DFT results

[DD-PBE0] TaIrO4 in C2/m, neutral Ta vacancy, 48-atom cell: calculated maximum gap around the Fermi energy = 0.671 eV, calculated E_LUMO − E_HOMO = 0.671 eV, net spin magnetic moment per cell = 3 μ_B, highest spin magnetic moment among all atomic sites = 0.887 μ_B
[DSH] beryllium mercury zinc telluride Be3HgZn2Te6 in P3m1, No. 156: calculated maximum gap around the Fermi energy = 1.746 eV, calculated E_LUMO − E_HOMO = 1.746 eV
[HSE06] wurtzite InP in P6_3mc, No. 186, substitutional Li on the In site, on 1 of 18 sublattice sites: calculated maximum gap around the Fermi energy = 1.454 eV, calculated E_LUMO − E_HOMO = 0.000 eV [observed: InP (P63mc): band gap = 1.42 eV (nanostructure, 300 K, photoluminescence)]
[DSH] cesium rubidium indium iodide Cs2RbInI4 in P2/m, No. 10: calculated maximum gap around the Fermi energy = 4.936 eV, calculated E_LUMO − E_HOMO = 4.936 eV
[HSE06] Sc4InAlN6 in P2/m, Pb substituting for Al, 1 in 4: calculated maximum gap around the Fermi energy = 1.824 eV, calculated E_LUMO − E_HOMO = 0.000 eV
[DD-r2SCANH] SrSi7P10 in P1, Ge substituting for P (site 3 of 10), 1 in 20: calculated maximum gap around the Fermi energy = 0.874 eV, calculated E_LUMO − E_HOMO = 0.874 eV, net spin magnetic moment per cell = 1 μ_B, highest spin magnetic moment among all atomic sites = 0.258 μ_B
[r2SCAN] indium gallium aluminum phosphide In4GaAl3P8 in Pm, No. 6: calculated maximum gap around the Fermi energy = 1.470 eV, calculated E_LUMO − E_HOMO = 1.470 eV
[HSE06] MgNiO2 in Pmmm, Cl substituting for O (next to 4 Mg and 2 Ni), 1 in 24 (remark: doubtful): calculated maximum gap around the Fermi energy = 0.934 eV
[SCAN] potassium lithium gallium fluoride K2LiGaF6 in Fm-3m, No. 225, substitutional Ge on the Ga site, on 1 of 4 sublattice sites: calculated maximum gap around the Fermi energy = 4.315 eV, calculated E_LUMO − E_HOMO = 1.058 eV
[HSEsol] In4Al2P5As in Pmm2, Ga substituting for Al (site 1 of 2), 1 in 4 (remark: doubtful): calculated maximum gap around the Fermi energy = 1.524 eV
[rSCAN] Ge3P4 in P-43m, No. 215, neutral Cu at an interstitial site, 28 atoms per supercell: calculated maximum gap around the Fermi energy = 0.367 eV, calculated E_LUMO − E_HOMO = 0.000 eV
[TASK] chalcopyrite ZnSnP2 in I-42d, Zr substituting for Sn, 1 in 8: calculated maximum gap around the Fermi energy = 1.536 eV, calculated E_LUMO − E_HOMO = 1.536 eV [observed: undoped ZnSnP2 (I-42d): band gap = 1.66 eV]
[HSE06] Zn4SSeTe2 in R3m, No. 160, substitutional Al on the Zn site (next to 3 S and 1 Te), on 1 of 16 sublattice sites: calculated maximum gap around the Fermi energy = 1.027 eV, calculated E_LUMO − E_HOMO = 0.000 eV
[HSE06] In2GaP2As in Cm, Ge substituting for P (site 2 of 4), 1 in 12: calculated maximum gap around the Fermi energy = 0.923 eV, calculated E_LUMO − E_HOMO = 0.000 eV
[HISS+SOC] Zn4S3Te in P-4m2, No. 115: calculated maximum gap around the Fermi energy = 2.385 eV, calculated E_LUMO − E_HOMO = 2.385 eV
[r2SCANh] lithium uranium oxide Li4UO5 in I4/m, No. 87, substitutional P on the O site (next to 5 Li and 1 U), on 1 of 20 sublattice sites (remark: doubtful): calculated maximum gap around the Fermi energy = 1.484 eV, calculated E_LUMO − E_HOMO = 1.484 eV
[r2SCAN] magnesium selenide MgSe in R3m, No. 160, substitutional I on the Se site (site 3 of 3), on 1 of 12 sublattice sites: calculated maximum gap around the Fermi energy = 2.191 eV, calculated E_LUMO − E_HOMO = 0.279 eV [observed: undoped MgSe (zincblende, F-43m): band gap = 4.0 eV]
[HSE06] Cd3S2Te in Fdd2, No. 43, substitutional Bi on the Te site, on 1 of 4 sublattice sites (remark: doubtful: a hybrid seldom loses a moment, so this one has probably kept a false state from its start): calculated maximum gap around the Fermi energy = 0.496 eV, calculated E_LUMO − E_HOMO = 0.000 eV, net spin magnetic moment per cell = 0.000 μ_B, highest spin magnetic moment among all atomic sites = 0.000 μ_B
[DSH] NbOI3 in C2: calculated maximum gap around the Fermi energy = 1.909 eV, calculated E_LUMO − E_HOMO = 1.909 eV
[LDA] TlNa2PO4 in I-42m, No. 121, substitutional S on the O site, on 1 of 16 sublattice sites: calculated maximum gap around the Fermi energy = 2.937 eV, calculated E_LUMO − E_HOMO = 2.937 eV
[r2SCAN] indium gallium zinc oxide InGaZnO4 in R3m, No. 160, substitutional Ag on the In site, on 1 of 4 sublattice sites: calculated maximum gap around the Fermi energy = 0.609 eV, calculated E_LUMO − E_HOMO = 0.609 eV [observed: undoped InGaZnO4 (phase not stated): band gap = 3.4 eV]
[r2SCAN] InGa4Al3Sb8 in R3m, Cd substituting for Ga (site 4 of 4), 1 in 16 (remark: doubtful): calculated maximum gap around the Fermi energy = 0.297 eV
[PBEsol+U] MoCuO4-III (remark: not the ground state; doubtful): calculated maximum gap around the Fermi energy = 1.317 eV
[DD-RSH-CAM] orthorhombic TaLaO4, substitutional Sb on the Ta site, on 1 of 4 sublattice sites: calculated maximum gap around the Fermi energy = 6.529 eV, calculated E_LUMO − E_HOMO = 6.529 eV